compound; space group; case; theory; remark; result; experimental value
tetragonal YGe₂TaO₈; I4̄m2, #119; using the ScGe₂TaO₈ cell parameters; hybrid DFT (HSE06); -; calculated E_gap 5.44 eV; -
rhombohedral ordered Sn₀.₂₅Si₀.₂₅Ge₀.₅; R3m, #160; under biaxial strain of +3% in the (0001) plane; DFT (r2SCAN); -; "density of electronic states g(E) within roughly 0.2 eV on either side of the Fermi level 0.044 states/eV per atom; total energy per atom referenced to zero strain 19.33 meV atom⁻¹; mean in-plane stress (negative in compression) 4.040 GPa"; -
YScAl2N4; C2/m; -1.2% biaxial strain in the (010) plane; DFT (r2SCAN); without LO-TO splitting; maximum zone-center phonon frequency (no LO-TO splitting) 698 1/cm; -
rhombohedral RbK₂LuBr₆; R3, #146; -; MACE-MPA-0 (machine-learned potential); -; lowest q = 0 optical phonon frequency ν_opt (minus sign if imaginary) 34.32 1/cm; -
orthorhombic Fe₂NiPd; Cmmm, #65; -; hybrid DFT (HSE06); -; lowest q = 0 optical phonon frequency ν_opt (minus sign if imaginary) 69.70 1/cm; -
rhombohedral ordered Sr₀.₅Ca₀.₅TiO₃; R3, #146; -; r2SCAN+D3(BJ)-ATM; -; "highest zone-center phonon frequency of the computed cell 729.2 1/cm; mixing enthalpy with respect to R3̄ CaTiO₃ and R3̄ SrTiO₃ -0.186 meV atom⁻¹"; -
rhombohedral NaSbTe₂; R3m, #160; -; PBEsol+D3; -; calculated lowest direct band-gap energy E_dir 1.022 eV; NaSbTe2 (alloy, Fm-3m): band gap = 0.47 eV
tetragonal B₄PAsSb₂; I4̄2m, #121; -; TM; -; hole effective mass (harmonic mean over directions) 0.238 m₀; -
tetragonal Sn₃Ge₂C; I4̄m2, #119; -2% uniaxial strain parallel to [001]; DFT (LDA); -; "density of electronic states g(E) within roughly 0.2 eV on either side of the Fermi level 0.151 states/eV per atom; total energy per atom referenced to zero strain 2.102 meV atom⁻¹; longitudinal stress in uniaxial tension (+) or compression (−) -1.381 GPa"; -
chalcopyrite MgGeP₂; -; -; hybrid DFT (HSE06); without LO-TO splitting; maximum zone-center phonon frequency (no LO-TO splitting) 393 1/cm; -
trigonal HfNb₃Ga₂N₂; P3m1, #156; -; hybrid DFT (HSE06); doubtful: it includes the strain energy of another functional's geometry; enthalpy of formation -0.86 eV/atom; -
cubic BaSrHfNbO₆; F4̄3m, #216; -; DFT (r2SCAN); -; "D_calc 7.093 g cm⁻³; average distance from each atom to its closest neighbor 2.209 Å; a 8.216 Å; average distance from the Hf site to its 6 nearest neighbors 2.080 Å"; -
monoclinic ordered Sc₀.₄In₀.₂Al₀.₄N; C2/m, #12; -; mTASK; -; calculated lowest direct band-gap energy E_dir 3.069 eV; -
B20 CrGe; -; -; DFT-PBEsol; -; lowest q = 0 optical phonon frequency ν_opt (minus sign if imaginary) 134.5 1/cm; -
monoclinic Cu₂ZnSiS₂Te₂; C2, #5; -; hybrid DFT (HSE06); -; mean atomic volume 22.2 Å3/atom; -
CdInPS; R3m; -; HISS; -; calculated E_gap 2.01 eV; -
Ge5SiN8; F-43m; -; DFT (r2SCAN); doubtful; hole effective mass (harmonic mean over directions) 0.700 m₀; -
orthorhombic La₂Ru₂Zn; Immm, #71; -; WC; -; density of electronic states g(E) within roughly 0.2 eV on either side of the Fermi level 0.631 states/eV per atom; -
hexagonal HfNbCS; P6̄m2, #187; -; DFT-PBEsol; -; electrical resistivity at 300 K 27.5 μΩ-cm; -
monoclinic Ag₂SiSe₃; P2₁/c, #14; -3.6% uniaxial strain parallel to [010]; hybrid DFT (HSE06); -; lowest q = 0 optical phonon frequency ν_opt (minus sign if imaginary) 17.04 1/cm; -
monoclinic ordered Ba₂Se₀.₅S₂.₅; Cm, #8; -; DFT (r2SCAN); -; "one-third of the trace of the high-frequency dielectric tensor 5.520; isotropically averaged refractive index n(λ → ∞) 2.349"; -
Hg2Zn3SSe4; R3m; -; DFT (r2SCAN); -; average electron effective mass 0.06 m₀; -
hexagonal Rb₂NaP; P6₃/mmc, #194; under biaxial strain of +0.75% in the (0001) plane; DD-RSH-CAM; -; calculated lowest direct band-gap energy E_dir 1.138 eV; -
BN; F-43m; -1.5% uniaxial strain along [111]; non-SCC DFTB (tight binding); -; "total energy per atom referenced to zero strain 3.205 meV atom⁻¹; longitudinal stress in uniaxial tension (+) or compression (−) -11.10 GPa"; -